| Compound | Space group | System | Functional | Remark | Result | expt. |
|---|---|---|---|---|---|---|
| trigonal Co7 Ir2 Ni1 | P3m1, trigonal | pressurized to 20 GPa | DFT (PBEsol) | - | average volume per atom 11 Å³ per atom | - |
| orthorhombic Br2 Cr2 O1 S1 | Pmmn, orthorhombic | - | TM | doubtful: it includes the strain energy of another functional's geometry | ΔHf -1.1 eV/atom | - |
| scheelite-type yttrium orthovanadate | I4₁/a, tetragonal | biaxially strained by -1.2% in the (100) plane | hybrid DFT (HSE06) | - | average volume per atom 12 Å³ per atom | unstrained YVO4 (I41/amd): volume = 13.28 Å³/atom (diffraction) |
| monoclinic C₁₈H₁₅NO₂ | P2₁, monoclinic | pressurized to 1.5 GPa | SCC-DFTB+LJ (tight binding) | - | theoretical smallest valence-to-conduction band gap at the same k-point 3.259 eV | - |
| rhombohedral Ba1 Bi2 Hf1 O6 | R3, rhombohedral | - | DFT (PBEsol) | - | electron band mass 0.86 mₑ | - |
| cubic tribarium tungstate (Ba₃WO₆) | Fm3̄m, cubic | pressurized to 5 GPa | HSE06+BSE | - | binding energy of the lowest zero-momentum exciton 0.892 eV; energy of the first bright exciton 3.532 eV; index of refraction at 589 nm (excitons included) 2.156 | - |
| orthorhombic Co1 O2 Rh2 Se2 | Imma, orthorhombic | - | DFT (r2SCAN) | - | ΔHf -0.5 eV/atom | - |
| rutile SnO2 | P42/mnm | - | GLLB-SC | - | theoretical energy band gap 3.1 eV | band gap = 3.8 eV (rutile, powder, UV-vis-NIR diffuse reflectance) |
| tetragonal Hf1 Li4 Sc5 | P4/mmm, tetragonal | - | PET-OMat-S (machine-learned potential) | - | modulus of rigidity (Hill average) 19.37 GPa; E_Hill 49.41 GPa; elastic modulus C11 65.31 GPa; elastic modulus C12 27.00 GPa; elastic modulus C13 29.23 GPa; elastic modulus C33 39.13 GPa | - |
| rhombohedral thallium hexafluoroantimonate (TlSbF₆) | R3̄, rhombohedral | - | DFT (LDA) | - | B0 36 GPa | - |
| cubic Ir1 Sn2 | Fm3̄m, cubic | - | DFT (PBEsol) | - | ΔHf -0.3 eV/atom | - |
| rhombohedral Cd1 F6 Mo1 | R3̄, rhombohedral | biaxially strained by +0.8% in the (0001) plane | DFT (r2SCAN) | - | average volume per atom 15 Å³ per atom | - |